* SnTiS3 (Pnma): PBEsol, at 300 K with vibrations vibrationally corrected PBEsol equilibrium volume at room temperature 20.86 Å³/atom
* Ni2SnGe (Pmn21): r2SCAN meta-GGA magnetic moment per atom 0.00 Bohr magnetons per atom
* Os4CeB4 (P4_2/n): GGA-PBE magnetic moment per atom 0.00 Bohr magnetons per atom
* Bi3Sr2K3Se8 (R-3m): r²SCAN+rVV10 (remark: the crystal is unstable) reaction energy for release of solid selenium 1.05 eV per Se atom
* Pd3MnN (Pm-3m): GGA-PBE crystallographic density D_x 9.07 g/cm³, E_hull (compound itself excluded from the hull) 367 meV atom⁻¹, energy of cohesion 3.87 eV atom⁻¹, D(E_F) 0.67 per eV per atom
* MoOCl3 (P21/c): r²SCAN+rVV10 crystallographic density D_x 3.19 g/cm³, E_hull (compound itself excluded from the hull) -5 meV atom⁻¹, energy of cohesion 3.98 eV atom⁻¹; vs observed: density = 3.151 g/cm³ (monoclinic, single crystal, X-ray density, X-ray diffraction)
* CsTc3Te3 (P63/m): GGA-PBEsol ΔE_f -0.32 eV atom⁻¹
* antifluorite potassium oxide (Fm-3m): r²SCAN+rVV10 theoretical direct band gap 2.77 eV
* chalcopyrite silver gallium telluride: HSEsol theoretical band-gap energy 1.21 eV; vs observed: band gap = 1.32 eV (chalcopyrite, 298 K, direct)
* CrFe3O6 (Cm): r2SCAN meta-GGA magnetic moment per atom 0.20 Bohr magnetons per atom
* NbNiSe3 (C2/m): r²SCAN+rVV10 (remark: the magnetic order is undecided) highest magnetic moment on any atom 0.18 Bohr magnetons, magnetization 0.00 T, magnitude of the spin polarisation of the Fermi-level density of states 0.0 %, E(lowest non-FM order) − E(FM) -1 meV per magnetic atom
* La3Ca4As3 (P6_3mc): GGA-PBE ΔE_f -0.84 eV atom⁻¹
* NiLuSi (Pnma): GGA-PBE magnetic moment per atom 0.00 Bohr magnetons per atom
* Zn3YN3 (R3m): HSE06 hybrid DFT theoretical direct band gap 1.80 eV, crystallographic density D_x 6.29 g/cm³, E_hull (compound itself excluded from the hull) 10 meV atom⁻¹
* silver indium telluride (Ima2): r2SCAN meta-GGA theoretical band-gap energy 0.00 eV; vs observed: AgInTe2 (I-42d): band gap = 1.04 eV
* CoV3 (Pm-3n): r2SCAN meta-GGA V/N 12.3 Å³/atom